r2SCAN+rVV10 gives ordered VSe0.5S0.5 (P-6m2, hexagonal) a net magnetic moment μ of 0.00 μ_B/atom.
HSE06 gives Mg5SrN4 (P-3m1, trigonal) a calculated minimum direct band gap of 2.73 eV.
G0W0 with the Bethe-Salpeter equation (from r2SCAN) gives YLuCl6 (R3, rhombohedral) (remark: estimated for the indirect exciton, with the direct one at 6.48 eV) a calculated Eg^opt (G0W0+BSE) of 6.24 eV.
r2SCAN+rVV10 predicts that BaSiOS2 (P2_12_12_1, orthorhombic) has a net magnetic moment μ of 0.00 μ_B/atom.
r2SCAN+U predicts that CrV5O6 (R-3m) has a calculated density of 5.19 g/cm^3, an energy relative to competing phases of 79 meV atom⁻¹ and a N(EF) of 0.19 per eV per atom.
r2SCAN gives lithium hexafluorozirconate (Fddd, orthorhombic) a calculated density of 3.21 g/cm^3 and a cohesive energy per atom of 5.21 eV per atom.
In experiments on V2O3 (C2/c), the band gap is 0.6 eV (at an unstated temperature). r2SCANh predicts that vanadium sesquioxide (Ibca, orthorhombic) has a calculated Eg of 1.33 eV.
r2SCAN predicts that KTaP2O8 (C2/m, monoclinic) has a calculated density of 3.78 g/cm^3, an energy relative to competing phases of -6 meV atom⁻¹ and a cohesive energy per atom of 5.86 eV per atom.
r2SCAN+U fit to orders gives FeFrF4 (P4/mmm, tetragonal) a spin-wave bandwidth (total-energy mapping method) of 41 meV, a Curie–Weiss temperature ΘCW from exchange parameters fitted to magnetic orderings of -409 K, a spin-wave velocity (total-energy mapping) of 17.0 km/s and a mean-field T_N from exchange constants fitted to magnetic orderings of 391 K.
r2SCAN gives Mn4LuGe2 (P4_2/mnm, tetragonal) a net magnetic moment μ of 0.00 μ_B/atom.
r2SCAN+rVV10 predicts that cesium silver bismuth iodide (I4/m, tetragonal) has an enthalpy of formation of -1.00 eV per atom.
r2SCAN predicts that Be2BC (P-3m1, trigonal) has an enthalpy of formation of 0.05 eV per atom.
r2SCAN predicts that Cr4FeCuSe8 (F-43m, cubic) has a conduction-band-edge exchange splitting ΔEex of 0.78 eV.
r2SCAN predicts that TmAuIn (P-62m) has a calculated density of 12.11 g/cm^3, an energy relative to competing phases of -62 meV atom⁻¹ and a N(EF) of 0.31 per eV per atom.
LDA gives Be5Pt (F-43m, cubic) (compare: elements) a DFT-LDA atomic volume of 8.48 Å³ per atom and a LDA formation energy of -0.487 eV per atom.
r2SCAN gives Na2PbHfF8 (I-4) a Pb-s weight at the VB edge of 33 %.
HSEsol predicts that Ca2YInS4 (Cmmm) has an enthalpy of formation of -1.93 eV per atom.
In experiments on Bi2O3 (β (tetragonal)), the Young's modulus is 90 GPa (490 nm film on fused quartz, (021) oriented, nanoindentation). r2SCAN+rVV10 gives HP-bismuth oxide a shear elastic modulus of 38 GPa and an E-modulus of 91 GPa.
r2SCAN+rVV10 gives Mg2PdSb (Fm-3m) a calculated density of 6.01 g/cm^3, an energy relative to competing phases of 247 meV atom⁻¹, a cohesive energy per atom of 3.07 eV per atom and a N(EF) of 0.34 per eV per atom.
When Ni2LiP2 (I4/mmm) is measured, the volume is 13.04 Å³/atom (diffraction). r2SCAN gives Ni2LiP2 (I4/mmm, tetragonal) an atomic volume of 12.7 Å³ per atom.
r2SCAN predicts that aluminum antimonate (P2/c, monoclinic) has an enthalpy of formation of -2.30 eV per atom.
r2SCAN+rVV10 predicts that LaSeBr (Pbca, orthorhombic) has a calculated density of 5.25 g/cm^3 and an energy relative to competing phases of 21 meV atom⁻¹.
r2SCAN gives W2BaNaO6 (P4/mmm, tetragonal) an enthalpy of formation of -2.44 eV per atom.
r2SCAN+D4 gives YbOBr (Pmmn) (remark: the magnetic order is undecided) a largest atom-resolved magnetic moment of 0.91 μB, a volume magnetization μ0M of 0.17 T and a FM stabilisation energy against the most favourable competing order of 0.0 meV per magnetic atom.